First-principles data

Task: estimate the HSE06+D3(BJ) result for Ge4N8SiSn in R3m (+0.5% biaxial strain in the (0001) plane).
Answer: calculated minimum direct band gap 2.780 eV

Task: estimate the MACE-MPA-0 (machine-learned potential) result for La2OSb2Tl2 in Imm2.
Answer: shear modulus (VRH average) 8.39 GPa and Young's modulus E in the Hill approximation 23.55 GPa

Q: What does PET-OMat-S (machine-learned potential) give for CsMgBr3 in P63/mmc?
A: The V/N is 35.1 Å³/atom.

Q: What does r2SCAN meta-GGA give for H2KNaS2 in Pm (-1.5% biaxial strain in the (001) plane, other dimensions held)?
A: The calculated minimum direct band gap is 3.708 eV.

Q: What does MACE-MPA-0 (machine-learned potential) give for NbW2 in Fmmm (+1.6% biaxial strain in the (001) plane)?
A: The V/N is 17.0 Å³/atom.

Q: What does DFT-LDA give for Al4N3As in P3m1?
A: The formation enthalpy is -1.19 eV/atom.

Task: estimate the MACE-MPA-0 (machine-learned potential) result for AgCr2CuSe4 in Cm (+3% biaxial strain in the (001) plane).
Answer: V/N 21.3 Å³/atom

Task: estimate the GGA-PBEsol result for T1-phase NaNbO3.
Answer: V/N 11.8 Å³/atom
Experiment gives NaNbO3 (Pbcm) a volume of 11.89 Å³/atom (diffraction).

Q: What does GGA-PBE give for Ba2ZrTiO6 in P4mm (+3% biaxial strain in the (110) plane)?
A: The strain perpendicular to the (110) plane is -1.751 %.

Task: estimate the GGA-PBEsol result for LaSm in R-3m.
Answer: V/N 33.3 Å³/atom

Task: estimate the DFT-LDA result for NiAs-type NiTe in P6_3/mmc (-1% uniaxial strain along [0001]) (remark: without LO-TO splitting).
Answer: highest-frequency Γ mode without LO–TO splitting 224 cm-1

Task: estimate the PET-MAD-S 1.6 (machine-learned potential) result for AgCu2Ni in I-4m2.
Answer: V/N 12.7 Å³/atom

Q: What does GGA-PBEsol give for wurtzite MgO (at 4.5 GPa)?
A: The harmonic average of the effective mass of holes over crystal directions is 0.845 mₑ.

Q: What does MACE-MPA-0 (machine-learned potential) give for Mg4PbP2Sb2 in P4/mmm?
A: The V/N is 27.4 Å³/atom.

Task: estimate the GLLB-SC result for rutile O2Ti in P4_2/mnm (+1.2% uniaxial strain along [001]).
Answer: calculated minimum direct band gap 3.714 eV
In experiments on unstrained O2Ti (rutile, P42/mnm), the smallest direct gap is 3.2 eV.

Task: estimate the GGA-PBEsol result for O4RuSrZn in I4mm.
Answer: electronic density of states near the Fermi level (within about 0.2 eV) 0.462 states/eV per atom